Simulation summary

1. tetragonal AlGa2N3 in #119, -2.25% biaxial strain parallel to (110): DFT (LDA) volume 10.9 Å³ per atom
2. triclinic AlAuIn2Sb2P2 in #1: PET-OMat-S (machine-learned potential) volume 27.0 Å³ per atom
3. NbVPt3Zn in I4/mmm: r²SCAN+SOC volume 14.8 Å³ per atom
4. rhombohedral CsIF6 in #148: SevenNet-0 (machine-learned potential) volume 20.5 Å³ per atom
5. orthorhombic Al3GaAs3Sb in #38: HISS volume 24.1 Å³ per atom
6. orthorhombic InGa4Sb5 in #44: DFT (LDA) volume 28.9 Å³ per atom
7. ScCuSe2 in R-3m: DFT (r2SCAN) volume 25.0 Å³ per atom
8. triclinic NiRuWNb in #2: hybrid DFT (HSE06) volume 14.2 Å³ per atom
9. orthorhombic Al2In2P3Sb in #38: PET-OMat-S (machine-learned potential) volume 25.7 Å³ per atom
10. SiGe5Sb8 in Cc: hybrid DFT (HSE06) volume 30.9 Å³ per atom
11. As4S3O in P1, +1.5% biaxial strain in the (001) plane: rVV10 volume 23.2 Å³ per atom
12. RbBiS2 in R3m: DFT (r2SCAN) volume 29.0 Å³ per atom
13. kesterite CdCu2GeSe4: SOGGA volume 22.5 Å³ per atom
14. NaGaO2 in R-3m, +3% biaxial strain in the (0001) plane: DFT (LDA) volume 10.3 Å³ per atom; vs lab value: unstrained NaGaO2 (Pna21): volume 13.12 Å³/atom (diffraction)
15. BaSrAsI in R3m: DFT (r2SCAN) volume 39.1 Å³ per atom
16. tetragonal Al2CaS4 in #111: DFT (PBEsol) volume 24.5 Å³ per atom